Compound  Symmetry  System  Method  Remark  Result  measured
ditantalum pentoxide  Cmmm  (010) slab, 12.9 Å thick film  SevenNet-l3i5 (machine-learned potential)  -  E_surf 0.66 J m-2  -
indium silver telluride InAgTe2  P-421m  (100) slab, 11.0 Å thick film  PBE  -  ionization potential (IP) 5.09 eV  -
WC-type tungsten mononitride  -  -  PBE  -  unit-cell edge length a 2.867 Å; c 2.914 Å; crystal density 15.83 g/cm3; nearest-neighbor distance averaged over all atoms 2.205 Å; separation of the closest pair of atoms 2.205 Å  a = 2.893, c = 2.826 Å (delta, hexagonal), density = 15940 kg/m³ (hexagonal)
In3GaP4  Cm  (010) surface, 10.2 Å film  HSE06@PBE  -  electron affinity 3.66 eV  -
manganese cobalt fluoride MnCoF4  Cmm2  -  PBE  -  max. atomic spin moment ms 4.544 μ_B  -
3C-carborundum  F-43m  point defect C_{Si}⁰, supercell of 54 atoms  r2SCAN  -  calculated max. energy gap near EF 1.707 eV; calculated energy gap between occupied and unoccupied states 1.707 eV  undoped SiC (β, sphalerite, F-43m): band gap = 2.3 eV (298 K)
ordered Hf0.5Zr0.5C  P4/mmm  (110) slab, 7.0 Å thick film  PBE  -  E_surf 1.69 J m-2  -
BaSrO2  R-3m  (11-20) surface, 3.8 Å film  PET-OMat-S+D3(BJ) (machine-learned potential)  -  E_surf 0.81 J m-2  -
delta-AuSn  P63/mmc  (10-10) surface, 11.5 Å film  r2SCAN+D3(BJ)-ATM  doubtful: it includes the strain energy of another functional's geometry  E_surf 0.76 J m-2  -
NiSn  Pnma  (010) surface, 9.5 Å film  LDA  -  workfunction 4.80 eV  -
intermetallic FeCo2  P-3m1  -  PBEsol  -  density of states within about 0.4 eV of the Fermi energy 1.207 states/eV per atom; spin polarisation near the Fermi level -36.27 %; max. atomic spin moment ms 2.275 μ_B  -
aluminium antimonide  F-43m  (110) slab, 8.8 Å thick film  PET-MAD-S 1.6 (machine-learned potential)  -  E_surf 0.66 J m-2  -
intermetallic Ti3Ag  Pm-3m  -  PBEsol  -  atomic volume 16.4 A^3/atom  Ti3Ag (P4/mmm): volume = 17.31 Å³/atom (diffraction)
Li2GaAlO4  C2/m  (010) surface, 5.7 Å film  PBE  -  electron affinity 3.06 eV  -
Si2CGe  P3m1  point defect Sb_{Ge}, sublattice concentration 1/9  PBE  doubtful: it includes the strain energy of another functional's geometry  substitution energy E_sub 1.80 eV  -
Bi2Sb2STe2Se3  Cm  -  PET-MAD-S 1.6+D3(BJ) (machine-learned potential)  -  polycrystalline shear wave velocity 1.625 km/s; elastic Debye temperature θD 174.3 K  -
NaAlSi  -  (100) film, about 8 Å thick, with Mg for the outermost Al  r2SCAN  -  workfunction 3.78 eV  -
2H-molybdenum(IV) telluride  -  -  LDA  -  harmonic average of the effective mass of holes over crystal directions 1.548 mₑ  -
Mg7SiN6  Ibam  -  PET-OMAD-S (machine-learned potential)  -  atomic volume 11.4 A^3/atom  -
corundum-type diindium trioxide  R-3c  (0001) slab, 7.4 Å thick film  PBE  -  ionization potential (IP) 6.55 eV  In2O3 (Ia-3): ionisation energy = 8.15 eV
scandium copper indium oxide ScCu3In2O6  C2/m  -  MACE-MPA-0 (machine-learned potential)  -  incompressibility 120 GPa  -
boron nitride  Fmm2  two-dimensional structure, layer count 1  LDA  -  effective mass of electrons 0.88 mₑ  -
indium gallium aluminum oxide InGa2AlO6  R3  point defect Va_{In}⁰, supercell of 40 atoms  r2SCAN  -  mean radial shift ⟨Δr⟩ of the defect's first neighbours (negative if inward) 0.100 Å; maximum host-atom displacement Δr_max 0.345 Å  -
vanadium metal  Im-3m  -  r2SCAN  -  density of states within about 0.2 eV of the Fermi energy 1.617 states/eV per atom; mean Fermi velocity ⟨vF⟩ 4.257 10⁵ m/s  -
Ga2Al2PAs3  P1  point defect Ga_{As}⁰ (site 3 of 3), supercell of 32 atoms  r2SCAN  doubtful  cell spin magnetic moment 2 μ_B  -
In2AlAs2Sb  P3m1  (11-20) slab, 6.5 Å thick film  PBEsol  -  E_surf 0.54 J m-2  -
scandium indium gallium oxide ScInGa2O6  P-3m1  -  SevenNet-0 (machine-learned potential)  -  lowest zone-center optical phonon frequency (negative if imaginary) 91.15 cm^-1  -
ε-indium(II) selenide  P-6m2  two-dimensional structure, 3L  PBE+D3(BJ)  -  nearest-neighbor distance averaged over all atoms 2.656 Å; out-of-plane distance between the outermost atoms 21.97 Å; mean interlayer spacing ⟨d⟩ 8.302 Å  -
manganese ruthenium phosphide MnRuP2  P21/m  -  PBEsol  -  density of states within about 0.2 eV of the Fermi energy 0.573 states/eV per atom  -
ordered InTe0.5S0.5  P3m1  -  PBE+D3(BJ)  -  isotropic shear modulus μ (Hill approximation) 13.98 GPa; polycrystalline Young's modulus (Hill) 35.65 GPa; C11 58.33 GPa; C12 19.49 GPa; C13 14.46 GPa; C33 33.88 GPa  -
barium iron selenide BaFe2Se3  Pnma  (001) slab, 8.9 Å thick film  PBEsol  not the ground state  calculated bandgap 0.00 eV  bulk BaFe2Se3 (Pnma): band gap = 0.25 eV (single crystal, 300 K, optical conductivity onset from reflectivity)
rutile hafnium(IV) oxide  -  -  r2SCAN  -  unit-cell edge length a 4.838 Å; c 3.220 Å; crystal density 9.273 g/cm3; nearest-neighbor distance averaged over all atoms 2.087 Å; average distance d_avg from Hf to the 6 nearest atoms 2.090 Å  HfO2 (phase not stated): density = 10.108 g/cm³ (X-ray diffraction)